DFT results

- Sr2RuGa (R3m), -0.75% biaxial strain in the (0001) plane: DFT (r2SCAN) theoretical electronic band gap 0.00 eV
- MgZn3O4 (Cmmm), -2.4% uniaxial strain along [100], other dimensions held: WC theoretical electronic band gap 1.51 eV; vs experiment: Mg0.25Zn0.75O (alloy, wurtzite, P63mc): band gap = 3.8 eV (film, 300 K, optical absorption)
- Sc2CF2 (P-3m1): HISS theoretical electronic band gap 2.23 eV
- AgCuSc2Se4 (I-42m), +1.5% uniaxial strain along [001], other dimensions held: hybrid DFT (HSE06) theoretical electronic band gap 2.34 eV
- Cs3RbCu2P2 (Pm), -3.6% biaxial strain in the (100) plane, other dimensions held: DFT (LDA) theoretical electronic band gap 0.77 eV
- Cs2CaICl3 (Immm): hybrid DFT (HSE06) theoretical electronic band gap 5.47 eV
- ZrHf2CuN (P4/mmm): HSEsol+SOC theoretical electronic band gap 0.00 eV
- Ta2NbPtS8 (Pmm2): r2SCAN+D3(BJ) theoretical electronic band gap 0.00 eV